| Formula | Symmetry | System | Functional | Remark | Result | expt. |
|---|---|---|---|---|---|---|
| ordered Cd₀.₅Zn₀.₅O | #156 | -1% biaxial strain in the (0001) plane | SCAN | - | volume 13.8 Å³/atom | - |
| SnSc2Te4 | - | sheet | DFT-PBEsol | without LO-TO splitting | highest zone-center phonon 238 cm-1 | - |
| matlockite (ClFPb) | - | -2.25% biaxial strain in the (001) plane, other dimensions held | DFT-HSE06 | - | calculated smallest direct gap 4.663 eV | unstrained ClFPb (P4/nmm): band gap = 5.2 eV (single crystal, reflection spectroscopy) |
| SnCSi6 | P-42m | +2.25% uniaxial strain along [001], other dimensions held | B3LYP | doubtful: the k-points may have missed a band edge, or a crossing of bands | calculated smallest direct gap 0.740 eV | - |
| YAu₂ intermetallic | #191 | at 3 GPa | DFT-PBEsol | - | lattice constant a 4.650 Å; lattice constant c 3.223 Å; density 13.28 g/cm³; mean distance to the nearest neighbour 2.834 Å; mean distance from the Y site to its 14 nearest neighbours 3.145 Å | - |
| BN₂Sc | #156 | - | DFT-r2SCAN | - | hole mass (harmonic mean over directions) 1.192 m_e | - |
| Ge₃Si₂Sn | #156 | - | PET-OMat-S (machine-learned potential) | - | bulk modulus 59 GPa | - |
| Li₂NbS₇SrTa | #65 | - | HSE03 | doubtful: the step to a band edge, which was taken from another method's bands, may not hold here | calculated band gap 0.00 eV | - |
| TaVS₅ (tantalum vanadium sulfide) | #107 | - | DFT-HSE06 | - | calculated band gap 0.00 eV | - |
| Cs2Ba3Sr3 | R3m | +1% uniaxial strain along [0001] | PET-OMat-S (machine-learned potential) | - | energy relative to the unstrained cell 0.347 meV/atom; uniaxial stress, positive in tension 0.164 GPa | - |
| PbCdS₂ (lead cadmium sulfide) | #8 | - | PET-OMAD-S (machine-learned potential) | - | formation energy -0.54 eV/atom | - |
| BaPbAl₄Te₈ (barium lead aluminum telluride) | #89 | +1.5% biaxial strain in the (001) plane | DFT-PBE | - | lattice constant a 8.592 Å; lattice constant c 6.707 Å; density 4.941 g/cm³; mean distance to the nearest neighbour 2.788 Å; shortest distance from Al to its first shell of neighbours 2.650 Å; longest distance from Al to its first shell of neighbours 2.669 Å | - |
| rock-salt indium arsenide | #225 | +0.8% uniaxial strain along [110] | DFT (LDA) | - | density of states within about 0.2 eV of the Fermi level 0.566 states/eV per atom; mean Fermi velocity 8.480 10⁵ m/s | - |
| L12 trinickel silicide | - | - | DFT-PBEsol | - | mean Fermi velocity 1.676 10⁵ m/s | - |
| Hg₂Mn₃O₈ (mercury manganese oxide) | #12 | - | DFT-PBE | - | largest spin moment on one atom 2.746 μB | - |
| Al₃As₃B₂P₂ | #160 | -1% biaxial strain in the (11-20) plane | DFT-PBE | - | lattice constant c 46.10 Å; density 3.513 g/cm³; mean distance to the nearest neighbour 2.184 Å; shortest distance from As to its first shell of neighbours 2.077 Å; longest distance from As to its first shell of neighbours 2.465 Å; strain normal to the (11-20) plane 0.570 % | - |
| KLaSn2O6 | Amm2 | +2% biaxial strain in the (010) plane | DFT-PBE | - | volume 14.3 Å³/atom | - |
| NiAs-type chromium(II) selenide | #194 | - | DFT-PBEsol | not the ground state | formation energy -0.23 eV/atom | - |
| FeSi | Fm-3m | - | revPBE | not the ground state; doubtful: it includes the strain energy of another functional's geometry | formation energy 0.28 eV/atom | FeSi (P213): formation enthalpy = -78.5 kJ/mol, or -0.407 eV/atom (298 K) |
| GeSb₇Zr₄ | #6 | -0.8% biaxial strain in the (001) plane | PET-MAD-S 1.6 (machine-learned potential) | - | energy relative to the unstrained cell 1.509 meV/atom; mean in-plane stress, positive in tension -1.308 GPa | - |
| gamma-ZrH | P42/mmc | at 12 GPa | DFT (LDA) | - | lowest optical phonon at the zone centre (negative if imaginary) 150.7 cm⁻¹ | - |
| dicalcium ruthenate | #64 | - | revPBE | - | magnetic moment 0.19 μB/atom | - |
| InSb₃Te₆ | #160 | - | PBE+D3(BJ) | doubtful | density of states within about 0.2 eV of the Fermi level 0.084 states/eV per atom | - |
| MoW2 | Fmmm | - | DFT-PBE | doubtful | mean Fermi velocity 7.857 10⁵ m/s | - |